First-principles data

- BaBiO₄B (Pnma): r2SCAN volume 15.4 Å³ per atom
- Ti₅Se (C2/m), nonmagnetic calculation: r2SCAN volume 16.6 Å³ per atom
- Ga₈Pd₁₆Zr₇Po (Fm3̄m): PBEsol volume 16.4 Å³ per atom
- TaPdTe5 (Cmcm): r2SCAN+rVV10 volume 28.1 Å³ per atom
- In₇AgSi₄F₂₄ (P4̄3m): PBE0 volume 17.2 Å³ per atom
- Ti₅Si₂Sb (I4/mcm): PBEsol volume 16.1 Å³ per atom
- Hf₂CN₄ (P3̄m1): r2SCANh volume 12.2 Å³ per atom
- Zn₂CdMgO₄ (I4̄2m): HSE06 volume 12.9 Å³ per atom
- Ti₁₆Zn₁₆O₄₇Se (P1): r2SCANh volume 10.4 Å³ per atom
- Ti₃PtBa₄O₁₂ (P3m1): r2SCAN volume 13.3 Å³ per atom
- AlFe₆Si (P4/mmm): r2SCAN volume 11.7 Å³ per atom
- Nb5N6 (P63/mcm): PBEsol volume 10.9 Å³ per atom [measured: volume 11.02 Å³/atom (diffraction)]
- AlCdCuS₃ (C222₁): r2SCAN volume 20.5 Å³ per atom
- Ni₆NaGe₄ (P6̄m2): r2SCAN volume 13.2 Å³ per atom
- InMg₂AgSe₄ (Cm): r2SCAN+rVV10 volume 26.7 Å³ per atom
- BeZn₂O₃ (Cmc2₁): HSE06 volume 9.9 Å³ per atom
- Ba7PbLa16Cu4Pt4O40 (P1): r2SCAN+U volume 15.5 Å³ per atom
- Al (aluminum): r2SCAN volume 16.0 Å³ per atom [measured: volume 16.60 Å³/atom (diffraction)]
- BiAg₃Te₄ (P1̄): r2SCAN+rVV10 volume 27.3 Å³ per atom
- Sr2La2O5 (Cmcm): r2SCAN volume 17.5 Å³ per atom
- alpha-PdBi2 (C2/m): r2SCAN+rVV10 volume 25.2 Å³ per atom [measured: volume 24.95 Å³/atom (diffraction)]
- AlBiTeCl₄ (I4̄): r2SCAN volume 31.9 Å³ per atom [measured: volume 30.81 Å³/atom (diffraction)]
- Y8ReSi7O28 (P1): r2SCAN volume 13.1 Å³ per atom
- Pb₂V₂O₇ (lead pyrovanadate) (P2₁/c): r2SCAN+U volume 15.0 Å³ per atom [measured: volume 14.86 Å³/atom (diffraction)]
- Ti₃CaSr₂O₉ (P4/mmm): r2SCAN volume 11.8 Å³ per atom
- Ti₈V₁₅O₅₆P (R3): r2SCAN volume 15.2 Å³ per atom
- AlPtSr₂ (R3m): optB86b-vdW volume 33.0 Å³ per atom
- Zn₇AgY₁₆S₃₂ (P4̄3m): r2SCANh volume 23.8 Å³ per atom
- Bi₄As₂Te₃ (P3̄m1): HSE06+D3 volume 29.0 Å³ per atom
- Cu₇Ni₄Li (P4mm): r2SCAN volume 11.1 Å³ per atom
- Ho5PdSb2 (Pnma): r2SCAN+rVV10 volume 26.1 Å³ per atom
- Mg2Pt5Si3 (P4/mbm): r2SCAN+rVV10 volume 15.3 Å³ per atom